Compound & Space group & System & Method & Remark & Result & experiment \\
\hline
tetragonal Al$_3$CoPt$_2$ & #123 & -0.75% axial strain in the [110] direction & DFT (LDA) & - & density of states within about 0.2 eV of the Fermi energy 0.511 states/eV per atom & - \\
GdPd2In & Fm-3m & +2% biaxial strain in the (001) plane & WC & - & net magnetization 1.79 μB/atom & - \\
rhombohedral GeSc$_2$Se & #166 & at the lattice parameters of Sc$_2$GeS & rev-vdW-DF2 & - & density of states within about 0.2 eV of the Fermi energy 0.256 states/eV per atom; mean Fermi speed 5.049 10⁵ m/s & - \\
orthorhombic Hf$_3$Se & #63 & at the lattice parameters of Ti$_3$Se & DFT (PBEsol) & - & lowest Γ-point phonon frequency excluding acoustic modes (imaginary reported as negative) 91.17 cm^-1 & - \\
hexagonal CaO & #194 & - & DFT (LDA) & - & mean atomic volume 15.6 Å³ per atom & CaO (Fm-3m): volume = 13.92 Å³/atom (298 K, diffraction) \\
rhombohedral Al$_3$VZr$_2$ & #166 & +2.4% axial strain in the [0001] direction & DFT (PBEsol) & - & net magnetization 0.07 μB/atom & - \\
monoclinic GaN$_2$Sc & #10 & - & hybrid DFT (HSE06) & - & lowest Γ-point phonon frequency excluding acoustic modes (imaginary reported as negative) 79.19 cm^-1 & - \\
trigonal Al$_2$InN$_3$ & #156 & biaxially strained by +2.25% in the (10$\bar{1}$0) plane & DFT (PBEsol) & - & calculated bandgap energy 0.74 eV & - \\
tetragonal TiZr & #139 & - & r2SCAN+SOC & - & density of states within about 0.2 eV of the Fermi energy 1.444 states/eV per atom & - \\
rhombohedral NPTi$_2$ & #160 & at the lattice parameters of Ti$_2$NAs & hybrid DFT (HSE06) & - & calculated bandgap energy 0.00 eV & - \\
tetragonal Ga$_3$LaSc$_2$ & #123 & biaxially strained by +0.8% in the (001) plane & hybrid DFT (HSE06) & - & calculated bandgap energy 0.00 eV & - \\
tetragonal AgNiPdSn & #119 & - & DFT (PBEsol) & - & lowest Γ-point phonon frequency excluding acoustic modes (imaginary reported as negative) 125.3 cm^-1 & - \\
monoclinic AsBa$_4$BrClRh & #10 & -1% axial strain in the [010] direction & DFT (PBEsol) & - & mean atomic volume 34.1 Å³ per atom & - \\
tetragonal ClGdTe & #129 & - & SevenNet-l3i5 (machine-learned potential) & - & compression modulus 59 GPa & - \\
orthorhombic PtSiY$_2$ & #38 & - & DFT (PBEsol) & - & E$_f$ -1.06 eV/atom & - \\
hexagonal AlC$_2$Hf$_4$Si & #187 & - & hybrid DFT (HSE06) & - & calculated bandgap energy 0.00 eV & - \\
ScHfZnSn & P4mm & - & PET-OMat-S (machine-learned potential) & - & Voigt–Reuss–Hill shear modulus 28.56 GPa; modulus of elasticity (Hill average) 76.71 GPa; elastic modulus C$_{11}$ 115.2 GPa; elastic modulus C$_{12}$ 63.03 GPa; elastic modulus C$_{13}$ 67.56 GPa; elastic modulus C$_{33}$ 106.6 GPa & - \\
AsAt3 & R-3 & at 3 GPa & HSE06+D3 & - & lowest Γ-point phonon frequency excluding acoustic modes (imaginary reported as negative) 38.00 cm^-1 & - \\
orthorhombic AgCsF$_4$Rb$_2$ & #44 & - & r2SCAN+D3(BJ) & - & calculated direct band gap 2.707 eV & - \\
tetragonal Hf$_2$N$_2$O & #139 & - & DFT (r2SCAN) & without LO-TO splitting & highest Γ-point phonon frequency 819 cm^-1 & - \\
rhombohedral AsBi$_3$Ga$_4$ & #160 & - & SevenNet-l3i5 (machine-learned potential) & - & mean atomic volume 31.0 Å³ per atom & - \\
orthorhombic AgCl$_3$Na$_2$ & #71 & (001) in-plane biaxial strain of +2%, no out-of-plane cell relaxation & DFT (PBEsol) & without LO-TO splitting & highest Γ-point phonon frequency 167 cm^-1 & - \\
rhombohedral Al$_2$In$_3$NSb$_4$ & #160 & - & DFT (r2SCAN) & without LO-TO splitting & highest Γ-point phonon frequency 697 cm^-1 & - \\
Zr2SnS5Te & P1 & - & PET-MAD-S 1.6+D3(BJ) (machine-learned potential) & - & E$_f$ -1.31 eV/atom & - \\
monoclinic C$_2$CrN$_4$Nb$_4$V & #8 & - & PET-OMAD-S (machine-learned potential) & without LO-TO splitting & highest Γ-point phonon frequency 683 cm^-1 & - \\
tetragonal PtSiSn$_2$Sr & #107 & at the lattice parameters of BaPtSn$_2$Si & DFT (PBEsol) & - & average distance from each atom to its closest neighbor 2.707 Å; mean Sr-site bond distance (CN = 17) 3.574 Å & - \\
orthorhombic As$_2$SeTeZr$_2$ & #44 & - & hybrid DFT (HSE06) & - & mean atomic volume 21.4 Å³ per atom & - \\
tetragonal FeHgNNi$_2$ & #123 & - & OFR2 & - & net magnetization 0.51 μB/atom & - \\
orthorhombic Ga$_2$Hf$_5$N$_2$Zr & #38 & at the lattice parameters of ZrV$_5$Ga$_2$N$_2$ & WC & - & density of states within about 0.2 eV of the Fermi energy 0.527 states/eV per atom & - \\
Nb2C & Pnnm & - & rSCAN & - & density of states within about 0.2 eV of the Fermi energy 0.393 states/eV per atom & - \\
rhombohedral Ge$_2$NiPtSi$_2$ & #166 & +1.2% axial strain in the [0001] direction & DFT (PBEsol) & without LO-TO splitting & highest Γ-point phonon frequency 295 cm^-1 & - \\
hexagonal AlCaRh & #189 & - & DFT (r2SCAN) & - & theoretical density 4.963 g/cc; average distance from each atom to its closest neighbor 2.700 Å; a-axis length 6.719 Å; unit-cell edge length c 4.363 Å; mean Rh-site bond distance (CN = 9) 2.816 Å & - \\